Simulation summary

| crystal | space group | case | theory | result | lab value |
|---|---|---|---|---|---|
| orthorhombic TiTaSiGe | Pmmm | - | PET-OMat-S (machine-learned potential) | volume 16.0 Å³/atom | - |
| wurtzite-derived MgGeN₂ | - | ε_biax = -1.5% in the (001) plane | HSE06@PBE | calculated energy gap 4.06 eV | MgGeN2 (Pna21): band gap = 4.28 eV (film, optical transmittance) |
| AgLi3H8N4 | I-4 | +3% biaxial strain in the (001) plane | AM05 | volume 9.0 Å³/atom | - |
| monoclinic SnGeSi₄O₁₂ | C2 | ε_biax = +1% in the (001) plane | revPBE+D3 | electron band mass 0.70 m_0 | - |